Computed values

Compound & Space group & System & Method & Remark & Magnetic moment per atom [Bohr magnetons per atom] & measured \\
\hline
Zr2CrFe3 & R-3m & - & LDA & not the ground state; doubtful: it relaxed to a cell whose proportions differ from the given one's by over 8% & 0.05 & - \\
RuLaBa$_2$O$_6$ & R$\bar{3}$ & +1.5% biaxial strain in (0001), no Poisson relaxation & PBEsol & not the ground state & 0.30 & - \\
PdCoRuW & Pmmm & - & LDA & - & 0.14 & - \\
NiRhMo & P6$_3$/mmc & - & r2SCAN & - & 0.36 & - \\
V2MnRu3 & P4/mmm & - & WC & not the ground state & 0.71 & - \\
O3-CoO$_2$ & - & - & r2SCAN & - & 0.33 & - \\
CsCl-type CoSi & Pm-3m & - & LDA (VWN) & - & 0.17 & - \\
GeRu2O6 & P-31m & - & HSE06 & - & 0.44 & - \\
Mn3Mo & Immm & -1.6% biaxial strain in the (001) plane & WC & - & 0.82 & - \\
half-Heusler CoMnTe & - & uniaxially strained by +1.5% along [111] & TPSS & - & 1.33 & - \\
NiPt$_4$ & C2/m & - & PBEsol+SOC & - & 0.23 & - \\
CuCs$_3$F$_6$ & P$\bar{1}$ & pressure: 4 GPa & LDA+U & - & 0.20 & - \\
AlNiCoNb & F$\bar{4}$3m & uniaxially strained by -1% along [111] & PBEsol & - & 0.18 & - \\
rhombohedral FeLaO$_3$ & - & - & PBEsol+SOC & - & 0.73 & FeLaO3 (orthorhombic perovskite, Pnma): saturation moment per atom 0.0088 μB (single crystal, in a saturating field, weak ferromagnetic moment of canted antiferromagnet, bulk) \\
Ti3Au2In & P4/mmm & - & PBEsol & - & 0.00 & - \\
WNiO$_4$ & P2/c & biaxially strained by +1.5% in the (100) plane & vdW-DF2 & not the ground state & 0.33 & - \\
CoBa2I6 & C2/m & - & rVV10 & - & 0.33 & - \\
IrCoHf$_2$Zr$_2$Si$_4$ & C222 & in the Zr$_2$Ta$_2$CoIrSi$_4$ lattice & BLYP & - & 0.09 & - \\
FeReB$_2$ & Amm2 & in the MnFeB$_2$ lattice & SCAN & - & 0.46 & - \\
FeYO$_3$ & R$\bar{3}$c & in the LaFeO$_3$ lattice & r²SCAN+SOC & - & 1.00 & - \\
MnO & R3m & in the CoO lattice & LDA & - & 0.00 & - \\
WMn$_2$ & I4/mmm & - & PBEsol & doubtful: it relaxed to a cell whose proportions differ from the given one's by over 8% & 0.75 & - \\
β-FeB & Pnma & - & HSE06 & - & 1.45 & saturation moment per atom 0.55 μB (beta-FeB type, 4 K, magnetometry) \\
V2Mo2SSe7 & P3m1 & - & HISS & - & 0.17 & - \\
RuCaO$_4$ & I4$_1$/a & biaxially strained by -0.5% in the (001) plane & r2SCAN & - & 0.00 & - \\
MnCu$_2$SiS$_3$Te & Cm & - & LDA & not the ground state & 0.62 & - \\
TiNb3S8 & R3m & - & PBEsol+SOC & - & 0.08 & - \\
CoKO$_2$ & P4/nmm & biaxially strained by -1% in the (001) plane & PBEsol & not the ground state & 1.00 & - \\
Mg4Mn4Si3Ge & I4mm & +1% uniaxial strain along [110] & r²SCAN+rVV10 & not the ground state; doubtful: the cells may be in different spin or electronic states, so their differences needn't come from the stated change & 0.87 & - \\
MnTe & P4$_2$/mnm & - & r2SCAN & not the ground state & 2.50 & - \\
ZrMnZn4 & F-43m & - & PBEsol & - & 0.17 & - \\
L12 GaFe$_3$ & - & under +1.5% shear between [001] and [110] & rMS-RPBEl & - & 1.78 & - \\